Simulation summary

orthorhombic Sb2Se3 [Pnma] (-1% biaxial strain in the (100) plane) was studied in r2SCAN+D3(BJ), where its volume equals 27.4 Å³ per atom. In experiments on unstrained Sb2Se3 (Pnma), the volume is 27.09 Å³/atom (diffraction).
Within r²SCAN, La₄Ga₂Pb₃Ge₃ [C2] is found to have an energy of formation of -0.63 eV per atom.
Lu2RhNi [P4/mmm] was studied in PET-OMat-S (machine-learned potential), where its shear modulus (Hill average) equals 45.32 GPa, its Young's modulus (Hill average) equals 119.0 GPa, its elastic constant C11 equals 179.3 GPa, its elastic constant C12 equals 68.21 GPa, its elastic constant C13 equals 73.12 GPa and its elastic constant C33 equals 167.7 GPa.
NaAg₃HfS₄ [P4̄3m] was studied in AM05, where its mean electron mass equals 0.31 electron masses.
AgCuSn [Amm2] was studied in HSE06 (remark: doubtful: it includes the strain energy of another functional's geometry), where its energy of formation equals 0.16 eV per atom.
Within HSE06, ordered Pd₂Ge₀.₅Si₀.₅ [P4/mmm] (remark: doubtful) is found to have a density of states within about 0.2 eV of the Fermi level of 0.236 states/eV per atom.
Within r2SCAN+D3(BJ), RaGa₂Br₆ [R3] (remark: doubtful) is found to have a hole mass (harmonic mean over directions) of 2.343 m_e.
Within PBEsol, InSbO₃ [R3m] is found to have a lowest optical phonon at the zone centre (negative if imaginary) of 128.7 cm⁻¹, a mean electronic relative permittivity of 4.526, a long-wavelength refractive index (mean over directions) of 2.127 and a birefringence (extraordinary less ordinary index) of -0.075.
Within PBEsol, Hf₂NbSi [P4/mmm] is found to have an energy of formation of -0.39 eV per atom.
Within PBEsol, MgCu₂Se₂ [P3̄m1] is found to have a volume of 17.4 Å³ per atom.
Within PBEsol, antiperovskite Sc₃AlC is found to have a shear modulus (Hill average) of 87.80 GPa, a Young's modulus (Hill average) of 206.6 GPa, an elastic constant C11 of 234.4 GPa, an elastic constant C12 of 42.46 GPa, an elastic constant C44 of 82.75 GPa and a Poisson's ratio (Hill average) of 0.176.
In₂C₃ [C2/m] was studied in optPBE-vdW, where its lowest optical phonon at the zone centre (negative if imaginary) equals -60.46 cm⁻¹.